Calculated properties

Compound & Symmetry & measured & Theory & Remark & net spin moment [μ_B/atom] \\
\hline
T1-Mo5Si3 & - & - & optB88-vdW & - & 0.00 \\
full-Heusler Mn2VAl & - & saturation moment per atom 0.5 μB (L2_1 Heusler) & revPBE+D3 & - & 0.50 \\
Gd5Si3 & P63/mcm & - & r2SCANh & - & 4.75 \\
bcc Fe & Im-3m & saturation moment per atom 2.22 μB (ground state) & HSE06 hybrid DFT & - & 2.87 \\
Co2SiO4 & Pnma & - & vdW-DF2 & in its own antiferromagnetic order & 0.00 \\
Mn15Si26 & I-42d & - & GGA-PBE & - & 0.01 \\
hexagonal CeCo3B2 & P6/mmm & - & vdW-DF-cx & - & 0.00 \\
hexagonal Ce3Ga3Ge2O10S3 & P-62c & - & GGA-PBEsol & - & 0.14 \\
hcp Tm & - & saturation moment per atom 7.14 μB (low-temperature saturation magnetization) & rev-vdW-DF2 & 4f moments left out & 0.00 \\
B19 TiPt & Pmma & - & optB86b-vdW & - & 0.00 \\
hexagonal CrH & - & - & BEEF-vdW & - & 0.00 \\
Rh2VSn & I4/mmm & - & vdW-DF-cx & - & 0.30 \\
rock-salt CeS & - & - & optB88-vdW & in its own antiferromagnetic order & 0.00 \\
C15 LuFe2 & Fd-3m & saturation moment per atom 1 μB (upper end of the range 2.85-3.00 quoted from two earlier measurements) & GGA-PBEsol & - & 0.92 \\
full-Heusler Rh2MnSn & - & saturation moment per atom 0.775 μB (Heusler, 5 K) & GGA-PBEsol & in its own antiferromagnetic order & 0.00 \\
LaOs4Sb12 & Im-3 & - & revPBE & - & 0.00 \\
trigonal Cr2N & P-31m & - & vdW-DF2 & in its own antiferromagnetic order & 0.00 \\
NaV2O4 & C2/c & - & rVV10 & in its own antiferromagnetic order & 0.00 \\
chalcopyrite AgFeSe2 & I-42d & - & optB86b-vdW & in its own antiferromagnetic order & 0.00 \\
AlB2-type MnB2 & - & saturation moment per atom 0.0633 μB (AlB2 type) & BEEF-vdW & in its own antiferromagnetic order & 0.00 \\
A15 V3Ge & Pm-3n & - & GGA-PBEsol & - & 0.00 \\
monoclinic KYbSiS4 & P2_1 & - & LAK & - & 0.14 \\
Heusler Pd2MnSn & - & saturation moment per atom 1.058 μB (saturation magnetisation) & OFR2 & - & 1.05 \\
EuRu4Sb12 & Im-3 & saturation moment per atom 0.3647 μB (polycrystal, 2.1 K, magnetisation) & RPBE & - & 0.38 \\
zircon-type YbPO4 & - & - & r2SCAN0 & in its own antiferromagnetic order & 0.00 \\
Yb2CdS4 & Fd-3m & - & HSE06 hybrid DFT & in its own antiferromagnetic order & 0.00 \\
rhombohedral MnPSe3 & R-3 & - & BEEF-vdW & in its own antiferromagnetic order & 0.00 \\
tetragonal FeTe & - & - & r2SCAN meta-GGA & in its own antiferromagnetic order & 0.00 \\
rutile FeF2 & P4_2/mnm & FeF2 (amorphous): saturation moment per atom 1.3 μB (film, approximate; saturated at high field, below 21 K, magnetization) & PBE+D3 & D3 may have made this false; in its own antiferromagnetic order & 0.00 \\
cubic USi3 & Pm-3m & - & HSE06 hybrid DFT & in its own antiferromagnetic order & 0.00 \\
monoclinic K2FeGe3Se8 & P2_1 & - & PBE0 & - & 0.00 \\
MgCr2O4 & Cmcm & - & LAK & in its own antiferromagnetic order & 0.00 \\